DFT results

Formula, Space group, Case, Theory, Computed minimum direct band gap [eV], measured
K2SrH2Br2, P4/mmm, in the unit cell of K2CaH2Br2, r2SCAN+D3(BJ), 3.294, -
cadmium mercury zinc sulfide CdHg4ZnS6, Cm, -, HSE03, 0.896, -
barium yttrium niobium oxide Ba2YNbO6, Fm-3m, -, r2SCAN0, 5.497, "band gap 3.8 eV (powder, diffuse reflectance)"
beta-GaN, -, +3% isotropic strain within the (001) plane, LDA (VWN), 1.429, "unstrained GaN (sphalerite, F-43m): band gap 3.27 eV"